DFT results

1. WZrS4 (space group P222_1): MACE-MPA-0 (machine-learned potential) atomic volume 26.6 Å3/atom
2. wurtzite CdS (space group P63mc), +3% biaxial strain in the (0001) plane: DFT-PBE atomic volume 26.9 Å3/atom [observed: unstrained CdS (P63mc): volume = 25.12 Å³/atom (diffraction)]
3. HfZrCSe (space group R3m), (0001)-plane biaxial strain: +1.2%: DFT-PBEsol atomic volume 16.2 Å3/atom
4. ScYAl2O6 (space group I-42m): DFT-PBEsol atomic volume 9.7 Å3/atom
5. AlB4P5 (space group Fmm2): PBE+D3(BJ) atomic volume 17.1 Å3/atom
6. InGaN2 (space group P3m1): PET-OMAD-S (machine-learned potential) atomic volume 13.4 Å3/atom
7. Ni2Al5 (space group R-3m): EAM (force field) atomic volume 13.8 Å3/atom
8. SbGa2P2As (space group Imm2): PET-MAD-S 1.6 (machine-learned potential) atomic volume 24.3 Å3/atom